AlBe2Cl8Ge4LiS8 in #1 by HSE06 hybrid DFT -> calculated lowest direct bandgap 4.04 eV
O6Sc2W in #136 by HSE06 hybrid DFT -> calculated lowest direct bandgap 3.95 eV
GeHg2Te4 in #31 by r2SCAN+rVV10 -> calculated lowest direct bandgap 0.72 eV; vs measured: GeHg2Te4 (I-4): band gap = 0.4 eV (polycrystal, Goldsmid-Sharp estimate from the measured Seebeck maximum)
CF7OTa in #8 by HSE06 hybrid DFT -> calculated lowest direct bandgap 8.21 eV
AgLi3Pb2Te4 in #164 by HSE06 hybrid DFT -> calculated lowest direct bandgap 1.73 eV
As2MgSi in #112 by HSE06 hybrid DFT -> calculated lowest direct bandgap 1.16 eV; vs measured: As2MgSi (I-42d): band gap = 1.83 eV
CdO8Sn2Te in #12 by r2SCAN meta-GGA -> calculated lowest direct bandgap 1.59 eV
Ca6HfO8 in #225 by HSE06 hybrid DFT -> calculated lowest direct bandgap 5.85 eV
HfPo7O16 in C2/c by HSE06 hybrid DFT -> calculated lowest direct bandgap 3.39 eV
Ge2Se3 in #63 by HSE06 hybrid DFT -> calculated lowest direct bandgap 1.74 eV, calculated Eg^SOC 1.51 eV; vs measured: Ge2Se3 (amorphous): optical gap = 1.8 eV
AlO6Sb3 in #4 by HSE06 hybrid DFT -> calculated lowest direct bandgap 3.60 eV
AlAsBa3CaO8 in #7 by HSE06 hybrid DFT -> calculated lowest direct bandgap 4.90 eV, calculated Eg^SOC 4.87 eV